Formula  Space group  Case  observed  Functional  Result
Na2TlNbO4  I-42m, #121  ε_biax = -3% in the (001) plane, all other strains zero  -  r2SCAN meta-GGA  energy difference ΔE with respect to the unstrained lattice 13.30 meV atom⁻¹; mean in-plane stress σ∥ (positive = tensile) -4.689 GPa
cubic perovskite BZO  -  -  volume 14.73 Å³/atom (diffraction)  DFT (PBEsol)  mean atomic volume 14.6 Å3/atom
Sc2ZrAgCu2Al3  Amm2  -  -  DFT (PBEsol)  K0 110 GPa
InGaZnO4  R3m  -1% biaxial strain in the (0001) plane  -  DFT (PBEsol)  energy difference ΔE with respect to the unstrained lattice 2.447 meV atom⁻¹; mean in-plane stress σ∥ (positive = tensile) -2.896 GPa